Simulation summary

At the DFT-PBEsol level, rhombohedral zinc germanium nitride (ZnGeN2) (R3m, No. 160) shows a volume per atom of 11.5 Å3/atom. In experiments on ZnGeN2 (Pna21), the volume is 11.40 Å³/atom (diffraction).
At the DFT-PBEsol level, orthorhombic ordered Ta1.5Nb1.5Ga (Pmm2, No. 25) shows a volume per atom of 16.8 Å3/atom.
At the DFT-PBEsol level, orthorhombic PbGe3O8 (Cmmm, No. 65) shows a volume per atom of 10.5 Å3/atom.
According to PET-OMat-S (machine-learned potential), monoclinic NiPtGe (Pm, No. 6) (+1.6% biaxial strain in the (010) plane) has a volume per atom of 14.5 Å3/atom.
At the SevenNet-l3i5 (machine-learned potential) level, 27R-silicon carbide shows a volume per atom of 10.5 Å3/atom. When it is measured, the volume is 10.34 Å³/atom (27-layer polytype, diffraction).
According to PET-OMat-S (machine-learned potential), trigonal ordered AlP0.5Sb0.5 (P3m1, No. 156) has a volume per atom of 25.3 Å3/atom.
At the rev-vdW-DF2 level, rhombohedral GeSb2SeTe3 (R3m, No. 160) shows a volume per atom of 28.9 Å3/atom.
At the PBE+D3(BJ) level, hexagonal gallium arsenide (GaAs) (P6_3/mmc, No. 194) (at 4 GPa) shows a volume per atom of 18.1 Å3/atom. Experimentally, GaAs (F-43m) at ambient pressure has a volume of 22.59 Å³/atom (diffraction).
According to DFT-PBEsol, Ta2NbCo9 (P-3m1) (at 5 GPa) has a volume per atom of 11.3 Å3/atom.
At the DFT-r2SCAN level, rhombohedral silver orthoborate (Ag3BO3) (R32, No. 155) shows a volume per atom of 13.3 Å3/atom. When it is measured, the volume is 13.59 Å³/atom (diffraction).
According to EAM (force field), trigonal Cu3NiPt2 (P-3m1, No. 164) (+1% biaxial strain in the (0001) plane) has a volume per atom of 12.6 Å3/atom.
At the DFT-PBEsol level, rhombohedral Ga7Cs (R-3m, No. 166) (-4.5% uniaxial strain along [1-100]) shows a volume per atom of 22.5 Å3/atom. Experimentally, unstrained Ga7Cs (R-3m) has a volume of 22.97 Å³/atom (diffraction).
At the DFT-PBE level, hexagonal W5TaN6 (P-6m2, No. 187) shows a volume per atom of 10.4 Å3/atom.
According to PBE+D3(BJ), hexagonal ordered In0.5Ga0.5S (P-6m2, No. 187) (-3% uniaxial strain along [0001]) has a volume per atom of 23.3 Å3/atom.
According to PET-OMat-S (machine-learned potential), trigonal GeSn5 (P3m1, No. 156) has a volume per atom of 34.6 Å3/atom.
According to DFT-r2SCAN, rock-salt BaO (Fm-3m) (at 1 GPa) has a volume per atom of 21.5 Å3/atom.